Q: What does r2SCAN+D3(BJ) give for CdI2-type silicon disulfide (uniaxially strained by +1% along [11-20]) (remark: without LO-TO splitting)?
A: The ω_max(Γ) is 574 cm⁻¹.
Experiment gives unstrained SiS2 (bulk chain structure of edge-sharing tetrahedra, Ibam) a highest zone-centre phonon of 630 cm⁻¹ (Raman).

Task: estimate the LAK result for SnPdZr [P63mc].
Answer: E_form -0.65 eV atom⁻¹

Q: What does AM05 give for CdO (cadmium oxide) [Fm-3m] (uniaxially strained by -2.4% along [001])?
A: The average volume per atom is 12.9 Å³ per atom.
When unstrained CdO (Fm-3m) is measured, the volume is 12.95 Å³/atom (diffraction).

Task: estimate the SCAN result for Co3Si [Pm-3m].
Answer: electronic density of states near the Fermi level (within about 0.2 eV) 0.609 states/eV per atom, average Fermi velocity 3.410 10⁵ m/s, spin polarisation of the electronic states near the Fermi level -23.12 % and maximum spin magnetic moment on a single atom 1.570 Bohr magnetons

Q: What does r2SCAN give for InTi2LuC [P4/mmm]?
A: The average volume per atom is 17.1 Å³ per atom.

Task: estimate the PBEsol result for Rb4H4TeS3 [Cm].
Answer: lowest zone-center optical phonon frequency (negative if imaginary) 29.57 cm⁻¹

Task: estimate the PBEsol+D3(BJ) result for AgSbF6 (silver hexafluoroantimonate) [R-3].
Answer: computed minimum direct energy gap 0.914 eV

Q: What does AM05 give for Sr5Se2S2Te [Cm] (remark: doubtful: it includes the strain energy of another functional's geometry)?
A: The mixing energy relative to Sr5Se4Te and Sr5S4Te in the I4/m structure is 4.029 meV/atom.

Q: What does DD-RSH-CAM give for Zn2ScSbO6 [R3] (uniaxially strained by +3.6% along [0001])?
A: The computed band gap is 5.76 eV.

Task: estimate the vdW-DF-cx result for Al2AuY [Cmcm].
Answer: electronic density of states near the Fermi level (within about 0.2 eV) 0.338 states/eV per atom

Q: What does PBEsol give for 6H-ZnS [P63mc]?
A: The static k value is 8.9.
When ZnS (ZnS type) is measured, the static permittivity is 8.3.

Q: What does r2SCAN+D3(BJ) give for Te4As3PSe2 [Cm]?
A: The maximum phonon frequency at Γ (simulation cell) is 269.9 cm⁻¹.

Q: What does PBEsol give for AlGaSb2 [P2/m]?
A: The K_0 is 50 GPa.

Q: What does PBEsol give for MgCdS2 [P-4m2] (-2.4% biaxial strain in the (001) plane)?
A: The computed minimum direct energy gap is 2.012 eV.

Task: estimate the M06-2X result for GaAl5P6 [P3m1].
Answer: computed band gap 4.30 eV

Q: What does PET-OMat-S (machine-learned potential) give for Sc2AuIn [P4/mmm]?
A: The average volume per atom is 21.3 Å³ per atom.